Calculated properties

We ran DFT-PBEsol on intermetallic Fe₃Co₃PdNi₅ (Pmm2) and found that its longest distance from Co to its first shell of neighbours is 2.573 Å.
We ran SevenNet-l3i5+D3(BJ) (machine-learned potential) on Nb₃TeBr₇ (P3m1) (remark: without LO-TO splitting) and found that its highest zone-center phonon frequency is 278 cm-1.
We ran DFT-HSE06 on Mo₄Te₅S₃ (Cm) (strained +1.5% in shear between [001] and [010]) and found that its theoretical band gap is 1.07 eV.
When C₆H₄ClN₃ (P1̄) (at 1 GPa) is calculated with B3PW91, the theoretical band gap is 4.10 eV.
We ran DFT-HSE06 on Ga₆P₂AsSb₃ (P3m1) ((0001)-plane biaxial strain: -1%) and found that its theoretical smallest direct gap is 0.309 eV, its energy relative to the unstrained cell is 2.540 meV/atom and its mean in-plane stress, positive in tension is -1.489 GPa.
We ran DFT-PBEsol on barium strontium zinc oxide (BaSrZn₄O₆) (C2/m) and found that its theoretical band gap is 1.31 eV.
When indium gallium aluminum arsenide (In₃GaAl₂As₆) (Cm) ((001)-plane biaxial strain: -1.2%) is calculated with DFT-PBEsol, the volume is 25.0 Å³/atom.
When rhenium tungsten oxide (ReW₃O₁₂) (Im3̄m) is calculated with PET-OMat-S (machine-learned potential), the lowest optical phonon at the zone centre (negative if imaginary) is 41.68 cm⁻¹.
We ran DFT-HSE06 on cadmium aluminum tin oxide (CdAl₂SnO₆) (P3̄m1) (ε_biax = +2% in the (0001) plane, all other strains zero) and found that its theoretical band gap is 0.25 eV.
When niobium oxide (Nb₄O₅) (P4₂/nmc) ((100)-plane biaxial strain: -1.2%) is calculated with vdW-DF-cx, the density of states within about 0.4 eV of the Fermi level is 0.299 states/eV per atom.
Measurements on unstrained CoFe (Pm-3m) find a volume of 11.66 Å³/atom (diffraction). When B2 CoFe (-0.8% uniaxial strain parallel to [001]) is calculated with DFT-r2SCAN, the volume is 11.4 Å³/atom.
We ran r2SCAN-L on strontium aluminum indium oxide (Sr₆AlInO₂) (Fm3̄m) ((001)-plane biaxial strain: +0.75%) and found that its density of states within about 0.2 eV of the Fermi level is 0.895 states/eV per atom.
We ran DFT-HSE06 on barium scandium bismuth oxide (Ba₂ScBiO₆) (R3̄) (constrained to the Pb₂ScBiO₆ lattice) and found that its mean distance to the nearest neighbour is 2.217 Å and its mean distance from the Ba site to its 6 nearest neighbours is 2.875 Å.
We ran r2SCAN+D3(BJ) on Al₂NP (R3m) ((101̄0)-plane biaxial strain: +0.8%) and found that its reflectance at 589 nm is 22.63 %, its refractive index at 589 nm is 2.812, its extinction coefficient at 589 nm is 0.078, its refractive index at 193 nm is 2.487 and its extinction coefficient at 193 nm is 2.513.
When scandium hafnium tantalum oxide (ScHfTaO₆) (P3̄1c) is calculated with DD-r2SCANH, the theoretical band gap is 5.73 eV.
We ran MACE-MPA-0 (machine-learned potential) on HfMnIr₂Co₂Al₂ (P4̄m2) and found that its lowest optical phonon at the zone centre (negative if imaginary) is 95.08 cm⁻¹.